{"formula": "Ba4Fe3O10", "sg": "Cmce, #64", "xc": "r2SCAN+U", "mass per unit volume [g/cc]": 6.31, "electronic DOS g(EF) [per eV per atom]": 0.097}
{"formula": "As4S3Se2", "sg": "P2_1/m, #11", "xc": "r2SCAN+rVV10", "calculated E_gap [eV]": 1.7}
{"formula": "Rh3SnB", "sg": "P4/mbm", "xc": "GGA-PBE", "E_f [eV/atom]": -0.4}
{"formula": "O3-NaO2Ti", "xc": "r2SCAN+U+rVV10", "E_f [eV/atom]": -2.7}
{"formula": "F6Rb2Si", "sg": "Fm-3m, #225", "xc": "r2SCAN meta-GGA", "mass per unit volume [g/cc]": 3.50, "energy relative to the most stable decomposition products [meV per atom]": -85, "energy of cohesion [eV/atom]": 4.67, "measured": "density = 3.3383 g/cm³ (293 K)"}
{"formula": "NaScP2S6", "sg": "Fdd2", "xc": "r2SCAN meta-GGA", "E_f [eV/atom]": -1.0}
{"formula": "FeNaS2", "sg": "I-42d, #122", "xc": "r2SCAN linear response, Monte Carlo", "Néel temperature from linear-response theory [K]": 1024}
{"formula": "C6CdCu2K2N6", "sg": "C2/m, #12", "xc": "r2SCAN meta-GGA", "E_f [eV/atom]": 0.1}
{"formula": "Hf2Os3Sb2", "sg": "R3m, #160", "xc": "GGA-PBE", "volume per atom [Å3/atom]": 19}
{"formula": "BBe4N", "sg": "I4_1/amd, #141", "xc": "r2SCAN meta-GGA", "E_f [eV/atom]": -0.3}
{"formula": "Ag2LaLuS4", "sg": "P21", "xc": "r2SCAN meta-GGA", "shear modulus [GPa]": 16, "Young's modulus [GPa]": 43}
{"formula": "BeCN2", "sg": "R-3m, #166", "xc": "r2SCAN+rVV10", "volume per atom [Å3/atom]": 8}
{"formula": "HfNF", "sg": "P4/nmm", "xc": "r2SCAN meta-GGA", "volume per atom [Å3/atom]": 10}
{"formula": "CaLa2ZrO6", "sg": "P21/c", "xc": "r2SCANh", "net magnetic moment μ [Bohr magnetons per atom]": 0.0}
{"formula": "4H-PbI2", "sg": "P63mc", "xc": "HSE06 hybrid DFT", "calculated E_gap [eV]": 2.9, "measured": "PbI2 (P63mc): band gap = 2.44 eV (nanostructure, 27 nm, band-edge photoluminescence peak wavelength)"}
{"formula": "Co2InZr", "sg": "Fm-3m, #225", "xc": "GGA-PBEsol", "maximum local moment m_max [μB]": 0.62, "magnetisation μ0M [T]": 0.20, "magnitude of the spin polarisation of the Fermi-level density of states [%]": 85, "FM stabilisation energy against the most favourable competing order [meV per magnetic atom]": 6}